Ni2LaMgAs2 (P-3m1, #164) / hybrid DFT (HSE06) / heat of formation: -0.92 eV/atom
NbTiGe2Si2 (F222, #22) / LDA (VWN) / electronic DOS in a window of about ±0.2 eV centered on the Fermi energy: 0.294 states/eV per atom
Al3Ga2Sb2As3 (Cm) / DFT (r2SCAN) / mean interatomic distance between aluminum and its 4 nearest neighbouring atoms: 2.529 Å / mean interatomic distance between gallium and its 4 nearest neighbouring atoms: 2.560 Å
PdCu4La (F-43m, #216) / TM / heat of formation: -0.24 eV/atom
beta-cristobalite silicon(IV) oxide (I-42d, #122) / DFT (r2SCAN) (remark: without LO-TO splitting) / highest phonon wavenumber at q = 0 (without LO–TO splitting): 1138 cm^-1; vs lab value: SiO2 (rutile (stishovite), P42/mnm): highest zone-centre phonon = 967 cm⁻¹ (Raman scattering)
strontium nitride chloride (Sr2NCl) (P6_3/mmc, #194), lattice parameters set to Ca2NCl values / DD-RSH-CAM / computed band gap: 3.24 eV
Al2CoY (Cmcm, #63), lattice parameters set to YCoIn2 values / DFT (PBEsol) / min. optical phonon freq. at Γ (imag. as negative): 91.01 cm^-1
AlCu2Sr2 (Immm, #71) / HSE12s / cell volume per atom: 26.0 Å3/atom
α-SnS (Pnma), +3% biaxial strain in the (100) plane, other dimensions held / DFT (PBEsol) (remark: doubtful: it relaxed to a cell whose proportions differ from the given one's by over 8%) / strain energy: 11.55 meV/atom / ⟨σ∥⟩ (tension positive): 2.615 GPa
InCrAg2O4 (C2/m, #12) / PBEsol+DMFT (remark: not the ground state) / largest long-lived d-shell local moment in the paramagnetic state: 2.949 μ_B / largest equal-time local magnetic moment of any d shell: 3.082 μ_B
A15 AuNb3, +1% isotropic strain within the (110) plane / hybrid DFT (HSE06) / min. optical phonon freq. at Γ (imag. as negative): 66.76 cm^-1
CaLi2OTe (P4/mmm, #123) / r2SCAN+D4 / computed band gap: 2.36 eV
Ga2Al2SiO8 (C2/m, #12) / DFT (PBEsol) / conduction-band effective mass: 0.38 mₑ
CuLaS2 (Pmma, #51) / MACE-MPA-0 (machine-learned potential) / min. optical phonon freq. at Γ (imag. as negative): -41.46 cm^-1
Sn2Hf2O (P4/mmm, #123) / LAK / cell volume per atom: 20.1 Å3/atom
Ca2SrBaP2O (I4mm, #107) / HISS (remark: without LO-TO splitting) / highest phonon wavenumber at q = 0 (without LO–TO splitting): 398 cm^-1